Calculated properties

TaWMo3N5 (P3m1, No. 156) by DFT (PBEsol) → D_calc 11.90 g/cm³, mean distance to the closest neighbouring atom 2.162 Å, a-axis length 2.864 Å, lattice constant c 14.19 Å, average N-site bond length (6 nearest neighbors) 2.179 Å
ordered Cd3P0.5As1.5 (R-3m, No. 166) by PET-OMAD-S (machine-learned potential) → mean atomic volume 24.9 A^3/atom
Mo3S4Se2, two-dimensional (2D) nanosheet by DFT (PBEsol) → ΔH_f -0.88 eV per atom
Fe2PtNi (Pmmm, No. 47), keeping the Fe2PtPd lattice by DFT-LDA → net magnetization 1.58 μ_B/atom
Ru3RhCo2Al6 (Cm, No. 8), under biaxial strain of -2.4% in the (001) plane by DFT (PBEsol) (remark: doubtful) → N(E) within ~0.4 eV of E_F 0.455 states/eV per atom
InGaSeTe, two-dimensional (2D) nanosheet by DFT (PBEsol) (remark: doubtful) → EA 3.69 eV
MgIr6Ga6 (P6/mmm, No. 191) by SCAN (remark: doubtful: it includes the strain energy of another functional's geometry) → ΔH_f -0.29 eV per atom
MgCd2S2Se (P3m1, No. 156) by SevenNet-0 (machine-learned potential) → mean atomic volume 26.4 A^3/atom
CuInSSe (Cc) by SevenNet-0 (machine-learned potential) (remark: without LO-TO splitting) → highest phonon wavenumber at q = 0 (without LO–TO splitting) 264 cm⁻¹
Ti2PtPdSi2 (Pmn21, No. 31), under biaxial strain of +3% in the (100) plane by PET-OMAD-S (machine-learned potential) → mean atomic volume 14.9 A^3/atom
Li4Ni3TeO8 (R-3m, No. 166) by PBE+U → mean atomic volume 9.5 A^3/atom
wurtzite AlSb, under biaxial strain of +0.5% in the (11-20) plane by DFT (PBEsol) (remark: without LO-TO splitting) → highest phonon wavenumber at q = 0 (without LO–TO splitting) 316 cm⁻¹; vs experiment: unstrained AlSb (F-43m): highest zone-centre phonon 319 cm⁻¹ (infrared reststrahlen reflectivity)
CuAlSe2 (R-3m) by DFT (PBEsol) → average electron effective mass 0.34 m0
ZrGeSiO6 (P2, No. 3), keeping the TiGeSiO6 lattice by DFT (r2SCAN) (remark: doubtful) → orientationally averaged effective hole mass (harmonic average) 2.502 m0
NiFe2 (I4/mmm, No. 139) by AM05 → net magnetization 1.82 μ_B/atom
Li2InAs (P63/mmc, No. 194), at 2 gigapascals by DFT (PBEsol) → a-axis length 4.661 Å, lattice constant c 8.671 Å, D_calc 4.144 g/cm³, mean distance to the closest neighbouring atom 2.760 Å, average As-site bond length (3 nearest neighbors) 2.691 Å